DFT results

Compound  Space group  Case  Method  Remark  Result  measured
Cu₂HgSiS₄  I4̄2m, No. 121  -  DD-r2SCANH  -  calculated band-gap energy 1.36 eV  -
fergusonite-type europium orthotantalate  -  -  DFT (PBEsol)  -  calculated band-gap energy 0.00 eV  -
ordered W₀.₅Mo₀.₅Se₀.₂₅Te₁.₇₅  P3m1, No. 156  -  evGW0@PBEsol  -  calculated band-gap energy 0.76 eV  -
BaPd₂Si₂  P4/nmm, No. 129  -  MACE-MPA-0 (machine-learned potential)  -  elastic stiffness constant C44 37.40 GPa; VRH Poisson's ratio 0.229; speed of sound (longitudinal, polycrystalline) 3.314 km s⁻¹; isotropic aggregate VS 1.965 km s⁻¹; ΘD (elastic) 233.6 K  -
K₂BaSiSe₄  I4̄2m, No. 121  -  PBEsol+D3  -  calculated band-gap energy 2.36 eV  -
Na₄GaI₅  C2/m, No. 12  -  PET-OMat-S (machine-learned potential)  -  formation energy -1.19 eV atom⁻¹  -
InGa₆P₄Sb₃  Cm, No. 8  +1% uniaxial strain along [010]  DFT (r2SCAN)  -  atomic volume 24.5 A^3/atom  -
V₂NiAl₂B₂  Cmmm, No. 65  -1% biaxial strain in the (001) plane  DFT (r2SCAN)  -  N(E) within ~0.2 eV of EF 0.575 states/eV per atom; ΔE vs. the undeformed cell 2.636 meV atom⁻¹; average in-plane normal stress (+ tensile, − compressive) -4.025 GPa  -
RbHg₂ScTe₄  I222, No. 23  -  DFT (PBEsol)  -  formation energy -0.57 eV atom⁻¹  -
A15 Nb₃In  -  +2% biaxial strain in the (001) plane  DFT (r2SCAN)  -  N(E) within ~0.2 eV of EF 1.427 states/eV per atom; ΔE vs. the undeformed cell 9.765 meV atom⁻¹; average in-plane normal stress (+ tensile, − compressive) 4.375 GPa  -
Pb₅MgSe₃Te₃  P3m1, No. 156  -4.5% biaxial strain in the (11-20) plane, other dimensions held  hybrid DFT (HSE06)  -  calculated direct gap Eg,dir 0.760 eV; average in-plane normal stress (+ tensile, − compressive) -6.363 GPa  -
CdGa₄P₄Se  R3m, No. 160  -  DFT (PBEsol)  -  atomic volume 21.4 A^3/atom  -
Sc₃S₄  Cmmm, No. 65  -  hybrid DFT (HSE06)  doubtful: it includes the strain energy of another functional's geometry  formation energy -2.14 eV atom⁻¹  -
Sc₄RhCu₃  P4/mmm, No. 123  -  MACE-MPA-0 (machine-learned potential)  without LO-TO splitting  highest optical phonon frequency at Γ 200 cm⁻¹  -
rhombohedral potassium niobate  R3m, No. 160  -3% biaxial strain in the (11-20) plane  DFT (r2SCAN)  -  atomic volume 12.5 A^3/atom  unstrained KNbO3 (P4mm): volume = 12.98 Å³/atom (diffraction)
Li2AgIn  F-43m  -  DFT (LDA)  -  formation energy -0.34 eV atom⁻¹  -
vanadyl phosphate (VPO₅)  P4₂/mbc, No. 135  +2% uniaxial strain along [001]  vdW-DF3-opt1  -  ΔE vs. the undeformed cell 2.634 meV atom⁻¹; uniaxial stress (tension positive) 3.486 GPa  -
Co₃Ga₂Ge₂  R3̄m, No. 166  -  PET-OMat-S (machine-learned potential)  -  bulk modulus K 152 GPa  -
Sr2TeBr2  R-3m  -  HSE06+BSE  -  binding energy of the lowest zero-momentum exciton 0.477 eV; lowest bright exciton energy 3.463 eV; refractive index n at 589 nm with electron-hole interaction 2.249  -
Ti₄InAs₃  P6₃/mmc, No. 194  +2% biaxial strain in the (11-20) plane  PET-OMat-S (machine-learned potential)  -  ΔE vs. the undeformed cell 5.787 meV atom⁻¹; average in-plane normal stress (+ tensile, − compressive) 2.503 GPa  -
Al2GaP2As  Immm  at 10 GPa  GFN1-xTB (tight binding)  -  atomic volume 15.9 A^3/atom  -
PdS₂Br₆  P1̄, No. 2  at 4 GPa  rev-vdW-DF2  -  calculated band-gap energy 0.57 eV  -
BaCu₂SiTe₄  I222, No. 23  -  DFT (r2SCAN)  -  median photon energy hν for optical transitions 4.263 eV  -
CuZrP₂  P4/nmm, No. 129  at 3 GPa  WC  -  N(E) within ~0.2 eV of EF 0.328 states/eV per atom  -